Simulation summary

GGA-PBE predicts that ZnO (+1.2% strain applied along the [0001] axis) has a V/N of 12.5 Å^3/atom. As measured, unstrained ZnO (P63mc) has a volume of 11.90 Å³/atom (298 K, diffraction).
GGA-PBEsol gives YReSi (P4/nmm) a DOS near E_F (about ±0.2 eV) of 0.810 states/eV per atom.
GGA-PBE predicts that orthorhombic IrNiGe2 (Pmn21) has a DOS near E_F (about ±0.2 eV) of 0.198 states/eV per atom.
GGA-PBEsol predicts that cubic V (Im-3m) has a V/N of 13.0 Å^3/atom. As measured, it has a volume of 13.85 Å³/atom (300 K, diffraction).
r²SCAN predicts that tetragonal La2RuAlO6 (I4/m) has a total magnetic moment per atom of 0.10 μB per atom.
r²SCAN gives tetragonal ordered Hf0.5Zr0.5O2 (P-4m2) (under 4 GPa pressure) a calculated E_g^dir of 4.967 eV.
SevenNet-0 (machine-learned potential) gives ZnIn6SiN8 (P3m1) (remark: without LO-TO splitting) a highest Γ-point phonon frequency of 678 cm-1.
GGA-PBEsol gives rhombohedral Hf4WC5 (R-3m) (remark: doubtful: it includes the strain energy of another functional's geometry) an E_f of -0.84 eV atom⁻¹.